Q: What does r2SCAN+rVV10 give for HfPt2Se5Te (space group P3m1) (+1.5% biaxial strain in the (0001) plane)?
A: The V/N is 23.5 Å3/atom.

Q: What does r2SCAN+D3(BJ) give for C38H40Cl6N6O2S2 (space group P-1) (at 2 GPa) (remark: doubtful: the cell isn't fully relaxed)?
A: The V/N is 9.5 Å3/atom.
In the lab, C38H40Cl6N6O2S2 (P-1) at ambient pressure shows a volume of 11.05 Å³/atom (173 K, diffraction).

Task: estimate the PBEsol result for V4Mo3Ru (space group P4/mmm).
Answer: V/N 13.8 Å3/atom

Q: What does BEEF-vdW give for NaSrPbNbO6 (space group F-43m)?
A: The V/N is 14.2 Å3/atom.